Computed values

Calculations on the (100) surface of Hf2Ni2Zn3 (C2/m) (8.2 Å thick layer) with vdW-DF-C09 yield a work function of 3.44 eV.
With r2SCAN+SOC, we obtain for lead-site vanadium in PbSe2 (I4/mcm) (with 25% vanadium) (remark: doubtful: the moment doesn't fit the electron count, so bands are partly filled on this k-mesh) a total spin magnetic moment of the cell of 2.711 μB, a maximum local spin moment of 2.383 μB and a magnitude of the largest atomic orbital magnetic moment of 0.103 μB.
With HSE12s, we obtain for Nb3Pd2Al3 (P-62m) a cell volume per atom of 16.7 Å³ per atom.
In experiments on CoB (Pnma), the volume is 7.86 Å³/atom (diffraction). With PET-OMAD-S (machine-learned potential), we obtain for CoB (I41/amd) a cell volume per atom of 7.6 Å³ per atom.
With PBEsol, we obtain for cobalt-site copper (Cu_Co) in Ru3CoAl4 (P4/mmm) (on 1 of 4 sublattice sites) a density of electronic states g(E) within roughly 0.4 eV on either side of the Fermi level of 0.665 states/eV per atom.
Calculations on neutral antisite gold on the magnesium sublattice (Au_Mg) in MgScAu4Zn2 (R-3m) (32 atoms per supercell) with r2SCAN yield an average outward relaxation of the first-neighbor shell around the defect of 0.051 Å and a maximum atomic displacement in the host lattice of 0.052 Å.
Calculations on neutral antisite platinum on the boron sublattice (Pt_B) in CaPt2B2C (I4/mmm) (30 atoms per supercell) with SOGGA yield a density of electronic states g(E) within roughly 0.4 eV on either side of the Fermi level of 0.258 states/eV per atom.
Calculations on Pb5HgTe6 (C2/m) with LDA (remark: doubtful: it includes the strain energy of another functional's geometry) yield a formation energy from the elements of -0.27 eV per atom.
Calculations on Ta2NbSe6H3 (Cm) with HSE06+D3 yield a computed electronic band gap of 2.25 eV.
Calculations on the (11-20) surface of Mg2LaAu4Zn (R-3m) (4.5 Å thick layer) with r2SCAN yield a surface energy of 0.91 J m⁻².
With HISS, we obtain for a sheet of ZnMoO4 (C2/c) (1 layer) an E_vac − E_VBM of 9.49 eV.
Calculations on the (100) surface of CaAg2GeS4 (I222) (16.9 Å thick layer) with BEEF-vdW (remark: doubtful: it includes the strain energy of another functional's geometry) yield a surface energy of 0.21 J m⁻².
Calculations on a neutral Nb-on-Sn antisite (site 2 of 2) in NbMoSn2S8 (Pmm2) (24-atom cell) with HISS yield a density of electronic states g(E) within roughly 0.4 eV on either side of the Fermi level of 0.252 states/eV per atom.
With PBEsol, we obtain for silicon-site germanium (Ge_Si) (4-fold site) in IrNiSi4 (R-3m) (on 1 of 16 sublattice sites) a density of electronic states g(E) within roughly 0.4 eV on either side of the Fermi level of 0.257 states/eV per atom.
Calculations on a neutral palladium monovacancy (V_Pd) (site 1 of 5) in ScPd14Ag (P4/mmm) (relative to the pure elements, supercell of 32 atoms) with PBEsol yield an energy of formation of 1.69 eV.
Calculations on Cu5NiAl6 (P2/m) with r2SCAN yield a calculated density of 5.886 g/cm^3, an average nearest-neighbor distance of 2.519 Å, an a of 6.563 Å, a lattice parameter b of 2.922 Å, a c-axis length of 8.329 Å and a conventional unit-cell parameter β of 108.0 degrees.
With HSE06, we obtain for BaScAgS2Se (Cmcm) a formation energy from the elements of -1.65 eV per atom.
Calculations on germanium-site phosphorus (P_Ge) (next to 1 Ge, 1 Si and 2 Sn) in ordered Sn0.4Si0.2Ge0.4 (Cm) (with 12.5% phosphorus) with rev-vdW-DF2 yield a density of electronic states g(E) within roughly 0.4 eV on either side of the Fermi level of 0.241 states/eV per atom.
With HSE12, we obtain for a neutral zinc monovacancy (V_Zn) in CuZnF5 (C2/c) (28 atoms per supercell) (remark: not the ground state; doubtful) a computed largest eigenvalue gap in the neighborhood of the Fermi level of 1.165 eV.
Calculations on a (001) film of MgRhZn (about 14 Å thick (on the ordered crystal's own axes), with Ag for the outermost Mg) with r2SCAN yield a density of electronic states g(E) within roughly 0.2 eV on either side of the Fermi level of 0.353 states/eV per atom.
Calculations on Cd substituting for In in Tl3In2I5 (C2/m) (1 in 6) with r2SCAN+rVV10 yield a computed largest eigenvalue gap in the neighborhood of the Fermi level of 0.896 eV and a computed energy gap between occupied and unoccupied states of 0.371 eV.
Calculations on neutral antisite selenium on the rhodium sublattice (Se_Rh) (6-fold site) in Rh5PdSe8 (I-4m2) (28 atoms per supercell) with PBEsol yield a density of electronic states g(E) within roughly 0.4 eV on either side of the Fermi level of 0.491 states/eV per atom.
Calculations on magnesium-site copper (Cu_Mg) (10-fold site) in Mg5YPt (Cmcm) (on 1 of 30 sublattice sites) with PET-OMat-S (machine-learned potential) yield a substitution energy E_sub of 0.30 eV.
Calculations on Mn2PtNi3 (P2/m) with r2SCAN yield a cell volume per atom of 12.5 Å³ per atom.
With rev-vdW-DF2, we obtain for Hf3TiP4 (P3m1) a density of electronic states g(E) within roughly 0.2 eV on either side of the Fermi level of 0.298 states/eV per atom.
Calculations on a two-dimensional crystal of PdGeSe4 (P2/m) (N = 2 layers) with vdW-DF-cx yield an EA of 5.53 eV.
With PBEsol, we obtain for a neutral La vacancy (site 1 of 2) in LaPtAs (P63/mmc) (36-atom cell, from the pure elements) an energy of formation of 4.78 eV.
With HSE06, we obtain for Hg substituting for Al (site 1 of 2) in InGaAl2S6 (R3) (1 in 6) (remark: doubtful: a hybrid seldom loses a moment, so this one has probably kept a false state from its start) a computed largest eigenvalue gap in the neighborhood of the Fermi level of 2.069 eV, a computed energy gap between occupied and unoccupied states of 0.000 eV, a total spin magnetic moment of the cell of 0.000 μB and a maximum local spin moment of 0.000 μB.
With HISS, we obtain for copper-site lithium (Li_Cu) in Rh3CuAl4 (Pmmm) (on 1 of 4 sublattice sites) a density of electronic states g(E) within roughly 0.4 eV on either side of the Fermi level of 0.266 states/eV per atom.
Calculations on a neutral Mg-on-Bi antisite in Mg2Pd4AuBi (R-3m) (32-atom cell) with PBEsol yield a density of electronic states g(E) within roughly 0.4 eV on either side of the Fermi level of 0.416 states/eV per atom.
Calculations on the (11-20) surface of Al2C (P-3m1) (7.7 Å film) with LDA yield a density of electronic states g(E) within roughly 0.2 eV on either side of the Fermi level of 0.184 states/eV per atom.
Calculations on CdHg2Se3 (Cc) with r2SCAN yield an a of 7.561 Å, a lattice parameter b of 13.10 Å, a c-axis length of 7.567 Å, a calculated density of 7.057 g/cm^3, an average nearest-neighbor distance of 2.666 Å and a conventional unit-cell parameter β of 109.5 degrees.